When hexagonal PtLi$_2$ [P6$_3$/mmc] is calculated with r2SCAN, the E$_{form}$ is -0.40 eV per atom.
When orthorhombic CoFe$_3$B$_2$ [Fmm2] is calculated with PBE, the density is 7.73 g/cm³, the E$_{hull}$ (compound itself excluded from the hull) is 1 meV atom⁻¹, the cohesive energy E$_c$ is 5.68 eV per atom and the Fermi-level density of states is 0.72 per eV per atom.
We ran PBE on tetragonal FeCsP [P4/nmm] and found that its atomic volume is 30.5 Å3/atom.
When NaAg2 [Fd-3m] is calculated with r2SCAN, the atomic volume is 20.7 Å3/atom. Experiment gives NaAg2 (Fd-3m) a volume of 20.72 Å³/atom (diffraction).
When Li2TeI6 [P-31m] is calculated with r2SCAN+rVV10, the E$_{form}$ is -0.70 eV per atom.
We ran G₀W₀@r2SCAN (with r2SCAN's spin-orbit coupling added) on monoclinic TaZnO$_3$F [Pc] and found that its computed minimum direct band gap (G0W0+SOC) is 5.79 eV and its computed E$_g$,dir − E$_g$ (G0W0+SOC) is 0.06 eV.
We ran r2SCAN on CaLu4Au5 [Cmcm] and found that its bulk modulus B is 88 GPa.
We ran HSE06 on tetragonal Hf$_7$Ge$_3$O$_{20}$ [I4$_1$/a] and found that its magnetization M is 0.00 μ_B/atom.